Simulation summary

CsI3 in Pnma / r2SCAN meta-GGA / atomic volume 50.0 Å3/atom; vs observed: volume = 47.45 Å³/atom (diffraction)
TiZnAl in Imma / r2SCAN meta-GGA / atomic volume 15.2 Å3/atom